| compound | space group | system | functional | remark | compression modulus [GPa] | expt. |
|---|---|---|---|---|---|---|
| orthorhombic SbAlPAs | Pmm2, orthorhombic | - | PET-OMAD-S (machine-learned potential) | - | 52 | - |
| monoclinic SnHfS₄ | P2₁/c, monoclinic | - | PET-OMat-S (machine-learned potential) | - | 61 | - |
| trigonal Te | P3₁21, trigonal | - | PET-OMat-S (machine-learned potential) | - | 25 | bulk modulus 23 GPa (298 K, isothermal) |
| Mg | Fm-3m | - | DFT (PBEsol) | - | 37 | Mg (hexagonal, P63/mmc): bulk modulus 36.9 GPa (single crystal, 0 K, Reuss value from single-crystal elastic constants) |
| orthorhombic IrTiO₄ | Pmmm, orthorhombic | - | MACE-MPA-0 (machine-learned potential) | - | 213 | - |
| tetragonal WNbTaC₃ | I4mm, tetragonal | - | PET-OMat-S (machine-learned potential) | - | 309 | - |
| ZrSiGe2 | P3m1 | - | PET-OMat-S (machine-learned potential) | - | 77 | - |
| Ge7Si3 | R3m | - | Tersoff (force field) | - | 82 | - |
| monoclinic AlGa₂As₃ | Cc, monoclinic | - | GFN1-xTB (tight binding) | - | 59 | - |
| zinc-blende BeSe | F-43m, cubic | - | DFT (PBEsol) | - | 79 | bulk modulus 92.2 GPa |
| monoclinic PtSn₂S₅Se | Cm, monoclinic | - | SevenNet-0+D3(BJ) (machine-learned potential) | - | 44 | - |
| tetragonal CuAuTi₂Si₄ | P-4m2, tetragonal | - | PET-MAD-S 1.6 (machine-learned potential) | - | 118 | - |
| Al4Se3S | P3m1 | - | PBE+D3(BJ) | - | 32 | - |
| CdMn2ZnSe4 | Pm | - | MACE-MPA-0 (machine-learned potential) | not the ground state | 45 | - |
| tetragonal Cu₃Co₃OsNb | P-4m2, tetragonal | - | SevenNet-l3i5 (machine-learned potential) | - | 189 | - |
| tetragonal Al₃Ga₂In₂P₇ | I-4m2, tetragonal | - | SevenNet-l3i5 (machine-learned potential) | - | 70 | - |
| rhombohedral AlGa₂In₂P₅ | R3m, rhombohedral | - | PET-OMat-S (machine-learned potential) | - | 68 | - |
| tetragonal CaCsClI₂ | P4/mmm, tetragonal | - | MACE-MPA-0 (machine-learned potential) | - | 17 | - |
| α-alane (AlH₃) | - | - | DFT (PBE) | - | 28 | bulk modulus 40 GPa |
| rhombohedral Hf₃Si₃N₈ | R3, rhombohedral | - | DFT (PBEsol) | - | 160 | - |
| orthorhombic Al₃PAsSb | Imm2, orthorhombic | - | DFT (PBEsol) | - | 69 | - |
| SiSn | P63mc | - | DFT (LDA) | - | 66 | - |
| orthorhombic MoTa | Cmmm, orthorhombic | - | DFT (PBEsol) | - | 246 | - |
| CaF2-type In₂Au | - | - | MACE-MPA-0 (machine-learned potential) | - | 52 | - |
| HfTaC2 | P4/mmm | - | MACE-MPA-0 (machine-learned potential) | - | 329 | - |
| InGa2PAs2 | P3m1 | - | PET-OMAD-S (machine-learned potential) | - | 63 | - |
| zinc-blende HgTe | - | - | DFT (PBE) | - | 34 | bulk modulus 43.7 GPa (single crystal, 290 K, from measured single-crystal stiffnesses) |
| cubic WRb₂I₆ | Fm-3m, cubic | - | PET-OMat-S (machine-learned potential) | - | 8 | - |
| B2 ZnAu | Pm-3m, cubic | - | PET-OMAD-S (machine-learned potential) | - | 130 | bulk modulus 122 GPa (neutron scattering in a pressure cell) |
| rutile VO₂ | P4₂/mnm, tetragonal | - | DFT (PBEsol) | - | 249 | VO2 (monoclinic M1, P21/c): bulk modulus 213 GPa (300 K, high-pressure powder XRD) |
| InAs | P63mc | on the lattice of InP | MACE-MPA-0+D3(BJ) (machine-learned potential) | - | 87 | unstrained InAs (phase not stated): bulk modulus 57.9 GPa (293 K, from single-crystal elastic constants) |
| cubic TiCaO₃ | Pm-3m, cubic | - | DFT (PBE) | - | 175 | TiCaO3 (Pnma): bulk modulus 176 GPa |